At the DFT code (LDA) level, Si(111) with 1/3 ML each of Cl, F and H under +3% strain shows a surface grafting energy of -0.523 eV per site and an IP of 5.63 eV.
According to r²SCAN+rVV10, TlPb$_2$O$_2$Cl$_3$ in C2/m, No. 12 has a theoretical density of 6.97 g/cm^3, a decomposition energy ΔE$_d$ (compound minus competing phases) of 26 meV/atom and a cohesive energy of 3.48 eV atom⁻¹.
At the VASP (PBEsol with hybrid band edges) level, GaAs grown at 1000 °C (anion share 0.6) with Zn at a doping level of 10^16.9 cm⁻³ shows a log10 of the hole concentration in cm⁻³ of 16.86, a log₁₀ of the concentration of compensating charges in cm⁻³ of 15.82, a base-10 logarithm of the equilibrium solubility in cm⁻³ of 20.44 and a chemical potential excess over saturation of -1.64 eV.
According to r2SCAN, Ca3SbAs in Pnma has a ΔH$_f$ of -1.30 eV atom⁻¹.
According to learned potential, on a structure that it relaxed and DFT didn't, a (111)-oriented surface of PrPt$_3$B in P4mm, No. 99 has a C adsorption energy from a machine-learned potential (structure relaxed with the same potential) of 2.28 eV, an energy of adsorption of CH$_3$ from a machine-learning force field (MLFF) at the MLFF-relaxed geometry of 0.46 eV and a difference in adsorption energies (C minus CH$_3$) from geometry optimisation with a machine-learned force field of 1.83 eV.
At the HSE06 configuration-coordinate curves level, the Na–O defect in a layer of Al$_9$Ga$_{10}$In$_{17}$N$_{36}$ of thickness 25 nm shows an electron capture barrier height of 0.110 eV.
At the r2SCAN level, alpha-MgPd3 in I4/mmm shows a ΔH$_f$ of -0.47 eV atom⁻¹.
According to PBE, H–Si–CH2–Si–OCH3 dimers at +1.5% strain has a sum of the strain and steric energies of 0.19 eV per dimer and an ionization energy (IE) of 3.60 eV.
According to r²SCAN+rVV10, a (01$\bar{1}$2)-oriented surface of LuInF$_6$ in R$\bar{3}$, No. 148 (against: GaAs) has an IP from the functional used for the slab of 8.67 eV and an E$_{vac}$ − E$_{CBM}$ with the slab's XC functional of 3.13 eV.
At the HSE06 level, Na2SrGeO4 in P-421c shows a calculated band gap of 5.17 eV.
At the r2SCAN level, Ti$_4$W$_8$B$_{16}$H in Cm, No. 8 (NM calculation) shows a ΔH$_f$ of -0.59 eV atom⁻¹.
At the r²SCAN+rVV10 level, rock-salt ZrS in Fm$\bar{3}$m, No. 225 shows a volume per atom of 17.7 A^3/atom. Measurements on ZrS (P4/nmm) find a volume of 19.88 Å³/atom (diffraction).
According to r2SCAN, Y$_6$WO$_{12}$ in R$\bar{3}$, No. 148 has a theoretical density of 5.89 g/cm^3, a decomposition energy ΔE$_d$ (compound minus competing phases) of -17 meV/atom and a cohesive energy of 7.14 eV atom⁻¹. In experiments on Y6WO12 (Fm-3m), the density is 6000 kg/m³.
According to r2SCAN, AuCu3-type TmIn$_3$ has a theoretical density of 8.90 g/cm^3, a decomposition energy ΔE$_d$ (compound minus competing phases) of -79 meV/atom and a Fermi-level density of states of 0.46 per eV per atom.
According to PBE, the (10-12) surface of SrPt2 in P6/mmm has a surface energy per unit area of 1.14 J m-2.
According to r2SCAN, KErBr$_4$ in P2/c, No. 13 (remark: 4f moments left out) has a net magnetic moment μ of 0.00 μ_B/atom.
According to LDA, InTiAsO$_6$ in P312, No. 149 (compare: mixture) has a volume in the local-density approximation of 10.54 A^3/atom and a LDA formation energy of -2.254 eV atom⁻¹.
According to PBEsol, Al/Si(3 ML)/GaP(110) has a log₁₀(midgap DOS) of 13.38 per eV and cm² and a work per unit area to separate the interface into two free surfaces of 2.36 J m-2.
At the NEVPT2 level, wolframite-type ScTaO4 in P2/c shows a Cr³⁺ ⁴T2 band energy of 1.76 eV and a position of the Cr³⁺ ⁴T_1(⁴F) absorption band of 2.77 eV.
At the VASP (PBEsol with hybrid band edges) level, BP grown at 1100 °C (anion share 0.6) with Be at a doping level of 10^19.62 cm⁻³ shows a log10 of the hole concentration in cm⁻³ of 19.62, an acceptor depth of 0.0792 eV, a base-10 logarithm of the equilibrium solubility in cm⁻³ of 18.78 and a chemical potential excess over saturation of 0.471 eV.
According to r2SCAN, a (10$\bar{1}$2)-oriented surface of CaPdAs in P6$_3$/mmc, No. 194 has a surface energy per unit area of 0.84 J m-2.
At the r2SCAN level, DySiTe$_3$ in P$\bar{3}$1m, No. 162 shows a theoretical density of 5.68 g/cm^3 and a decomposition energy ΔE$_d$ (compound minus competing phases) of 111 meV/atom.
According to r2SCAN, H$_\text{i}$ in CuAlTe$_2$ in P$\bar{4}$m2, No. 115 has a single-atom hydrogen binding energy in the host of -1.29 eV, an effective volume of one added hydrogen atom of -1.3 Å3 and a change in total magnetic moment of the cell on adding one H atom of 0.00 μB.
According to r2SCAN, ScCoSb in Pnma has a volume per atom of 18.0 A^3/atom.
At the r2SCAN level, CsInF$_4$ in Cmcm, No. 63 shows a theoretical density of 4.43 g/cm^3, a decomposition energy ΔE$_d$ (compound minus competing phases) of 9 meV/atom and a cohesive energy of 4.03 eV atom⁻¹.
At the r2SCAN level, Ba2H2Te in P-3m1 shows a net magnetic moment μ of 0.00 μ_B/atom.
According to VASP (PBE), the high-k/metal gate stack of TaC over 2.5 nm HfO$_2$ over 0.5 nm SiO$_2$ with 3 N incorporated in the oxygen plane and 4 Re in the contact plane has a V$_{th}$ of -0.132 V, a log10 of the gate leakage current density of -3.82 A/cm² and an EWF of 4.07 eV.
According to r²SCAN+rVV10, Hg3In2Ga4S12 in I-4 has a theoretical density of 5.01 g/cm^3, a decomposition energy ΔE$_d$ (compound minus competing phases) of 22 meV/atom and a cohesive energy of 3.34 eV atom⁻¹.
According to our DFT code (PBEsol), BN: monolayer hexagonal BN with 1 C, 1 O and 1 H added, and 1 B and 2 N removed, structure 621367 has a ΔE vs. initial structure of -1.86 eV.
At the HSE06 level, ZnO in F-43m shows a calculated direct band gap of 2.43 eV. Experiment gives it a band gap of 3.27 eV (zinc blende).
According to our DFT code (LDA), VN on 1.8 nm HfO2 and 0.7 nm SiO2, cap plane with 1 Zr, oxygen plane with 3 vacant, contact plane with 4 vacant has a V$_{th}$ of 0.0803 V, a log10 of the gate leakage current density of -2.93 A/cm², an EWF of 4.28 eV and a work per unit area to separate the interface into two free surfaces of 8.53 J m-2.
At the HSE06+D3 level, Al2SbAs in Pmc21 shows a ΔH$_f$ of -0.33 eV atom⁻¹.